Calculated properties

Within RPA@r2SCAN, WPtS3Se in P3m1 is found to have a heat of formation of -0.44 eV atom⁻¹.
Hf2SnS2Se4 in P3m1 ((0001) plane strained biaxially by +3%) was studied in optB86b-vdW, where its strain-induced change in total energy equals 17.89 meV per atom and its ⟨σ∥⟩ (tension positive) equals 3.800 GPa.
Within DFT-HSE06, Sb4SSe5 in C2/m (remark: doubtful: it includes the strain energy of another functional's geometry) is found to have a heat of formation of -0.18 eV atom⁻¹.
Within TPSSh, CO2 (carbon dioxide) in P42/mnm (at a pressure of 2 GPa) is found to have a calculated min. direct gap of 8.622 eV.
Ga2SiTe in I-42d was studied in PET-OMAD-S (machine-learned potential), where its c44 equals 35.61 GPa, its Poisson's ratio from the Hill-averaged bulk and shear moduli equals 0.279, its longitudinal acoustic velocity (polycrystalline average) equals 4.247 km/s, its aggregate shear-wave velocity VS equals 2.350 km/s and its θD from the mean sound velocity equals 265.2 K.
Within PET-OMat-S (machine-learned potential), InBNAs in R3m (+1.5% [1-100]/[0001] shear strain) is found to have a strain-induced change in total energy of 0.388 meV per atom and a shear stress τ of 0.511 GPa.
Within PET-OMat-S (machine-learned potential), MgHg3ZnTe5 in R3m (at a pressure of 3 GPa) is found to have a lowest Γ-point phonon frequency excluding acoustic modes (imaginary reported as negative) of 14.72 cm-1.
CsKAgAs in Ama2 was studied in DFT-r2SCAN, where its ρ equals 4.351 g/cm³, its average nearest-neighbor distance ⟨dNN⟩ equals 3.054 Å, its a equals 6.287 Å, its cell length b equals 8.125 Å, its unit-cell parameter c equals 10.60 Å and its average bond length from Cs to its 15 closest atoms equals 3.892 Å.
Experimentally, unstrained CaO (Fm-3m) has a static permittivity of 11.1 (infrared dielectric response). Within DFT-r2SCAN, rocksalt calcium oxide (+1.8% [110]/[001] shear strain) is found to have a static dielectric constant κ of 14.0.
Within DFT (LDA), ZrS (zirconium monosulfide) in P-62m is found to have a heat of formation of -1.61 eV atom⁻¹.
NiCoS2 in R-3m was studied in DFT-PBEsol, where its longitudinal acoustic velocity (polycrystalline average) equals 5.673 km/s, its aggregate shear-wave velocity VS equals 2.629 km/s and its θD from the mean sound velocity equals 360.5 K.
Within DFT-PBEsol, ScSbSe in P4/nmm (remark: without LO-TO splitting) is found to have a maximum zone-center phonon frequency (no LO-TO splitting) of 255 cm-1.